Computed values

ordered Ba0.5Sr0.5Bi3 (space group Fm-3m)
functional: r2SCAN+rVV10
net magnetization: 0.0 Bohr magnetons per atom

Ba3Ga2O6 (space group I4/mmm)
functional: DFT-r2SCAN
K0: 107 GPa

VAlB4 (space group P6/mmm)
functional: DFT-r2SCAN
V/N: 8 Å3/atom

Zr7AgGa2 (space group P4/mmm)
functional: DFT-PBEsol
net magnetization: 0.0 Bohr magnetons per atom

LaPtSi (space group I41md)
functional: DFT-r2SCAN
enthalpy of formation: -1.2 eV/atom

HfSn3F12 (space group P-1)
functional: DFT-r2SCAN
V/N: 16 Å3/atom

Re3TcC2 (space group Pmc21)
functional: DFT-r2SCAN
V/N: 11 Å3/atom

Tl2TiO3 (space group P21/m)
functional: DFT-r2SCAN
enthalpy of formation: -2.1 eV/atom

KSrB3O6 (space group C2221)
functional: DFT-r2SCAN
net magnetization: 0.0 Bohr magnetons per atom

Sr2BeSb2 (space group P42/mcm)
functional: r2SCANh
net magnetization: 0.0 Bohr magnetons per atom

CoPdPt (space group P-3m1)
functional: DFT-r2SCAN
largest site-resolved magnetic moment: 2.22 μ_B
saturation magnetisation μ_0M_s: 0.00 T
modulus of the electron spin polarization P(EF): 0.00 %
ferromagnetic stabilization energy relative to the lowest competing magnetic order: -12 meV per magnetic atom

Cs2TlBr5 (space group Pnma)
functional: DFT-HSE06
computed smallest direct band-gap energy Eg,dir: 2.06 eV

CaNb3O6 (space group Immm), (101) face
functional: DFT-r2SCAN
r2SCAN-calculated energy of nondissociative adsorption of CH4: -0.14 eV

ScHf2Ge4VSe12 (space group P3), (0001) face
functional: r2SCAN+rVV10
surface energy γ: 0.1 J/m2

Sc4Ru3Ga (space group Im-3m)
functional: DFT-r2SCAN
enthalpy of formation: -0.6 eV/atom

PbSnP4N8 (space group Pc)
functional: DFT-HSE06
computed smallest direct band-gap energy Eg,dir: 3.90 eV
computed band-gap energy (incl. SOC): 3.40 eV

ThAl4C4 (space group I4/m)
functional: DFT-r2SCAN
shear elastic modulus: 113 GPa
E: 279 GPa

Sr27O26Te (space group Fm-3m)
functional: DFT-r2SCAN
mass per unit volume: 5.00 g/cc
decomposition energy (negative if stable): 77 meV/atom
atomisation energy per atom: 5.17 eV/atom

Ba4Ce3O9(O2) (space group P-1)
functional: derived from HSE06, and from the study of self-trapping (r2SCAN, with the carrier's self-interaction removed), with any spin-orbit correction
computed separation of the self-trapped hole level from the CBM (any SOC correction included in the gap): 1.86 eV

Ca5Tb4Ge10 (space group Cmmm)
functional: DFT-r2SCAN
shear elastic modulus: 43 GPa
E: 105 GPa

Hf2Zr2NbC4N (space group R-3m)
functional: DFT-r2SCAN
net magnetization: 0.0 Bohr magnetons per atom

TiNbAl2 (space group Cmmm)
functional: DFT-r2SCAN
V/N: 16 Å3/atom

RbGdO2 (space group R-3m)
functional: DFT-r2SCAN
V/N: 18 Å3/atom
experiment: volume = 17.79 Å³/atom (diffraction)

TlScTeO6 (space group P321)
functional: DFT-r2SCAN
shear elastic modulus: 54 GPa
E: 145 GPa